{"formula": "tetragonal ZrAl₃", "xc": "rSCAN", "V/N [Å^3/atom]": 17, "lab value": "volume = 17.28 Å³/atom (diffraction)"}
{"formula": "NaCaFeF6", "sg": "P-31c", "xc": "PBE+U", "cell parameter a [Å]": 5.516, "c-axis lattice parameter [Å]": 9.642}
{"formula": "Sc₂O₂Se", "sg": "I-4m2", "xc": "LDA", "hole effective mass m_h* harmonically averaged over directions [mₑ]": 1.319, "shear modulus (VRH average) [GPa]": 29.20, "E_Hill [GPa]": 81.60, "second-order elastic constant C11 [GPa]": 172.8, "second-order elastic constant C12 [GPa]": 150.7}
{"formula": "TiNi intermetallic", "sg": "P4/nmm", "case": "pressure: 7.5 GPa", "xc": "PBE", "DOS within ~0.2 eV of E_F [states/eV per atom]": 1.170, "average electron speed at the Fermi level [10⁵ m/s]": 2.280, "H − H(P-6m2) [meV atom⁻¹]": -210.8}
{"formula": "zirconium rhenium oxide (ZrRe₂O₈)", "case": "2D sheet", "xc": "RPBE", "DOS within ~0.2 eV of E_F [states/eV per atom]": 0.386}
{"formula": "magnesium zinc oxide (MgZn₂O₃)", "sg": "P3m1", "case": "uniaxial strain ε = -3% along [1-100]", "xc": "PET-OMAD-S+D3(BJ) (machine-learned potential)", "strain energy E_s [meV atom⁻¹]": 3.566, "uniaxial stress (+ tensile, − compressive) [GPa]": -3.171}
{"formula": "HfZrSnSe6", "sg": "P3m1", "case": "+2% biaxial strain in the (0001) plane", "xc": "PBE+D3(BJ)", "cell parameter a [Å]": 3.838, "c-axis lattice parameter [Å]": 18.00, "crystallographic density D_x [g/cm3]": 6.234, "average distance from each atom to its closest neighbor [Å]": 2.709, "shortest center-to-vertex distance in the Hf coordination polyhedron [Å]": 2.692, "maximum first-shell bond length around hafnium [Å]": 2.693}
{"formula": "NbOBrI", "case": "2D sheet, biaxially strained in plane by -1.5%", "xc": "PBE", "remark": "doubtful", "average distance from each atom to its closest neighbor [Å]": 2.296, "shortest center-to-vertex distance in the O coordination polyhedron [Å]": 1.849, "maximum first-shell bond length around oxygen [Å]": 2.026}
{"formula": "GaAl₅P₃As₃", "sg": "P3m1", "case": "under biaxial strain of +2% in the (0001) plane", "xc": "GFN1-xTB (tight binding)", "V/N [Å^3/atom]": 22}
{"formula": "collapsed tetragonal LaFe2As2", "sg": "I4/mmm", "xc": "MACE-MPA-0 (machine-learned potential)", "V/N [Å^3/atom]": 17}
{"formula": "α-quartz SiO2", "sg": "P3221", "case": "+3.6% biaxial strain in the (0001) plane, other dimensions held", "xc": "r2SCAN+D4", "remark": "doubtful", "hole effective mass m_h* harmonically averaged over directions [mₑ]": 3.401}
{"formula": "hafnium zirconium titanium sulfide (HfZrTiS₆)", "case": "2D sheet", "xc": "PBEsol", "ionization potential [eV]": 6.2}
{"formula": "hafnium platinum selenide (HfPtSe₄)", "sg": "P2/m", "case": "under biaxial strain of -2.4% in the (100) plane", "xc": "r2SCAN+rVV10", "computed VBM–CBM gap [eV]": 0.0}
{"formula": "Ti₄SiC", "sg": "Imma", "xc": "PET-OMAD-S (machine-learned potential)", "V/N [Å^3/atom]": 15}
{"formula": "MgZnAl4O8", "sg": "F-43m", "xc": "rSCAN", "computed VBM–CBM gap [eV]": 5.0}
{"formula": "Ni2AgSn", "sg": "Fm-3m", "case": "-3% uniaxial strain along [111]", "xc": "PBEsol", "computed VBM–CBM gap [eV]": 0.0}
{"formula": "SnGeS₂", "sg": "Cm", "xc": "r2SCAN", "remark": "doubtful: it relaxed to a cell whose proportions differ from the given one's by over 8%", "lowest zone-centre optic mode frequency (negative when imaginary) [cm^-1]": 81.16}
{"formula": "SrMg₃ intermetallic", "sg": "P6₃/mmc", "case": "under biaxial strain of +2.25% in the (0001) plane", "xc": "r2SCAN", "remark": "doubtful", "strain energy E_s [meV atom⁻¹]": 3.334}
{"formula": "MgZr₂N₃Br", "sg": "P4/mmm", "xc": "PBEsol", "V/N [Å^3/atom]": 14}
{"formula": "RbKNb2O6", "sg": "P4/mmm", "xc": "SevenNet-l3i5 (machine-learned potential)", "second-order elastic constant C44 [GPa]": 82.70, "Poisson's ratio (Hill)": 0.247, "longitudinal sound speed in the polycrystalline material [km s⁻¹]": 7.921, "S-wave velocity of the polycrystalline material [km s⁻¹]": 4.590, "elastic-constant Debye temperature T_D [K]": 636.2}
{"formula": "Nb2TiVO8", "sg": "Cm", "xc": "LDA", "DOS within ~0.4 eV of E_F [states/eV per atom]": 0.433, "electron spin polarization in an energy window around E_F [%]": 54.17, "maximum site-projected spin moment [Bohr magnetons]": 1.544}
{"formula": "CoMnP", "sg": "P-62m", "case": "started as P-62m", "xc": "PBEsol", "E_f [eV atom⁻¹]": -0.7}
{"formula": "yttrium boride (YB₆)", "sg": "Pm-3m", "xc": "SCAN", "V/N [Å^3/atom]": 10}
{"formula": "CdF2", "sg": "P42/mnm", "case": "-1.2% biaxial strain in the (001) plane", "xc": "PBEsol", "cell parameter a [Å]": 5.059, "c-axis lattice parameter [Å]": 3.559, "crystallographic density D_x [g/cm3]": 5.484, "average distance from each atom to its closest neighbor [Å]": 2.204, "shortest center-to-vertex distance in the Cd coordination polyhedron [Å]": 2.204, "maximum first-shell bond length around cadmium [Å]": 2.248, "lab value": "unstrained CdF2 (Fm-3m): density = 6.39 g/cm³"}
{"formula": "2H-AlN", "xc": "GW (G0W0 from PBE)", "computed lowest direct band-gap energy E_dir [eV]": 5.784, "lab value": "band gap = 6.28 eV"}
{"formula": "lithium silver iron fluoride (LiAg₂FeF₆)", "sg": "P2₁/c", "xc": "PBE+U", "cell parameter a [Å]": 5.619, "unit-cell edge length b [Å]": 5.652, "c-axis lattice parameter [Å]": 9.731, "angle β between the conventional lattice vectors a and c [°]": 125.2}
{"formula": "HfSeTe", "case": "2D sheet, biaxially strained in plane by +4.8%", "xc": "LDA", "lowest zone-centre optic mode frequency (negative when imaginary) [cm^-1]": 76.03}
{"formula": "PdAgCuBi", "sg": "P3m1", "case": "on the lattice of PdAgCuIn", "xc": "LDA", "DOS within ~0.2 eV of E_F [states/eV per atom]": 0.332}
{"formula": "CuBiSCl2", "sg": "Cmcm", "case": "+2% uniaxial strain along [100], other dimensions held", "xc": "LDA", "strain energy E_s [meV atom⁻¹]": 1.983, "uniaxial stress (+ tensile, − compressive) [GPa]": 1.539}
{"formula": "SnSi₅Ge₆", "sg": "Cm", "xc": "SevenNet-l3i5 (machine-learned potential)", "elastic-constant Debye temperature T_D [K]": 330.1}
{"formula": "scandium lead tantalum selenide (ScPb₂TaSe₆)", "sg": "Fm-3m", "xc": "PBE", "crystallographic density D_x [g/cm3]": 6.827, "average distance from each atom to its closest neighbor [Å]": 2.759, "cell parameter a [Å]": 10.27, "mean distance between the selenium site and the 2 closest atoms [Å]": 2.568}
{"formula": "lead calcium ruthenium oxide (PbCaRu₂O₆)", "sg": "I-42m", "xc": "r2SCAN", "remark": "doubtful: it includes the strain energy of another functional's geometry", "E_f [eV atom⁻¹]": -1.6}